orthorhombic hafnium disulfide (Pbca) by DFT (PBEsol) (remark: doubtful) → mean high-frequency relative permittivity 12.24, orientationally averaged refractive index in the long-wavelength limit 3.499; vs expt.: HfS2 (P-3m1): electronic permittivity = 6.3 (in the basal plane, FTIR micro-reflectance), refractive index = 2.49
Zn4S3Te (I-42m) by DFT (r2SCAN) → mean high-frequency relative permittivity 6.096, orientationally averaged refractive index in the long-wavelength limit 2.469, signed birefringence (nε − nω) 0.010